Computed values

SSe3Sn2 (Cm), 2D sheet, 2-layer stack; HSE06+D3; calculated smallest direct gap: 1.688 eV
PtS6Sn2 (C2/m), 2D sheet, 2-layer stack; r2SCAN+D3(BJ)-ATM; calculated smallest direct gap: 1.986 eV
Ba2SnTe3 (P-3m1), (11-20) surface, 4.8 Å film; HSE06; calculated smallest direct gap: 2.322 eV
Na2PtS2 (Immm), (010) surface, 16.5 Å film; mTASK; calculated smallest direct gap: 1.259 eV
BaCs2I4 (010) (C2/m), t_film = 7.6 Å; r2SCAN; calculated smallest direct gap: 3.493 eV
Cd3Mg2S4Se (11-20) (R3m), t_film = 6.2 Å; MS-PBEl; calculated smallest direct gap: 2.558 eV
Cd2Hg2STe3 (Cm), (010) surface, 9.0 Å film; PBEsol; calculated smallest direct gap: 0.936 eV
Al3AsSb2 (I-4m2); HSE06; calculated smallest direct gap: 1.598 eV
LiLuTe2 (R-3m), (11-20) surface, 6.3 Å film; HISS+SOC; calculated smallest direct gap: 1.668 eV
BaMgBiF (P4/nmm), (100) surface, 9.3 Å film; HSE06; calculated smallest direct gap: 1.249 eV [observed: bulk BaMgBiF (LaOAgS-type (1111) tetragonal, P4/nmm): band gap = 0.9 eV (powder, diffuse reflectance)]
BeHg2Te3 (100) (Cmc2_1), t_film = 6.5 Å; LDA; calculated smallest direct gap: 1.291 eV
CsRbH2Cl4 (I422), (100) surface, 10.7 Å film; HSE06; calculated smallest direct gap: 6.371 eV